Compound	Space group	Case	Functional	Result	measured
Mg8SiGe3	No. 221	-	PBEsol	density 2.854 g/cm³; mean distance to the nearest neighbour 2.747 Å; lattice constant a 6.352 Å; mean distance from Si to its 8 nearest neighbours 2.745 Å; mean distance from Ge to its 8 nearest neighbours 2.752 Å	-
ScCu2Al	Fm-3m	-	PBEsol	density 5.729 g/cm³; mean distance to the nearest neighbour 2.656 Å; lattice constant a 6.133 Å; mean distance from the Al site to its 8 nearest neighbours 2.656 Å	a = 6.199 Å
In3PSb2	No. 44	-	PBEsol	density 5.478 g/cm³; mean distance to the nearest neighbour 2.643 Å; lattice constant a 4.458 Å; lattice constant b 13.38 Å; lattice constant c 6.290 Å; mean distance from the In site to its 4 nearest neighbours 2.733 Å	-
PbGeSeTe	No. 160	-	PBEsol	density 7.399 g/cm³; mean distance to the nearest neighbour 2.912 Å; lattice constant a 4.226 Å; lattice constant c 21.17 Å; mean distance from the Ge site to its 6 nearest neighbours 2.909 Å	-
α-Mg3Bi2	P-3m1	-	PBEsol	density 5.918 g/cm³; mean distance to the nearest neighbour 2.957 Å; lattice constant a 4.662 Å; lattice constant c 7.317 Å; mean distance from the Bi site to its 7 nearest neighbours 3.019 Å	density = 5.945 g/cm³ (298 K), a = 4.68, c = 7.42 Å (D5_2 type)
barium digermanide	No. 164	-	PBEsol	density 5.815 g/cm³; mean distance to the nearest neighbour 2.819 Å; lattice constant a 4.217 Å; lattice constant c 5.239 Å; mean distance from the Ba site to its 6 nearest neighbours 3.258 Å	BaGe2 (orthorhombic BaSi2 type, Pnma): density = 5.14 g/cm³
SrCd2Si2	P-3m1	-	PBEsol	density 5.019 g/cm³; mean distance to the nearest neighbour 2.745 Å; lattice constant a 4.458 Å; lattice constant c 7.085 Å; mean distance from the Cd site to its 4 nearest neighbours 2.652 Å	-
InB2N3	No. 156	-	PBEsol	density 5.684 g/cm³; mean distance to the nearest neighbour 1.616 Å; lattice constant a 2.862 Å; lattice constant c 7.349 Å; mean distance from the B site to its 4 nearest neighbours 1.672 Å	-
CdZnS2	P-4m2	-	PBEsol	density 4.592 g/cm³; mean distance to the nearest neighbour 2.382 Å; lattice constant a 3.933 Å; lattice constant c 5.656 Å; mean distance from the Zn site to its 4 nearest neighbours 2.340 Å	-
B1 yttrium monoselenide	-	+1% biaxial strain in the (001) plane	PBEsol	density 5.945 g/cm³; mean distance to the nearest neighbour 2.840 Å; shortest distance from Se to its first shell of neighbours 2.840 Å; longest distance from Se to its first shell of neighbours 2.873 Å; strain normal to the (001) plane -0.153 %	-
BeZn3S4	P-43m	-	PBEsol	density 3.873 g/cm³; mean distance to the nearest neighbour 2.199 Å; lattice constant a 5.229 Å; mean distance from Zn to its 4 nearest neighbours 2.312 Å; mean distance from Be to its 4 nearest neighbours 2.130 Å	-
CuSn3	No. 123	-	PBEsol	density 7.857 g/cm³; mean distance to the nearest neighbour 2.942 Å; lattice constant a 3.220 Å; lattice constant c 8.552 Å; mean distance from the Sn site to its 12 nearest neighbours 3.230 Å	-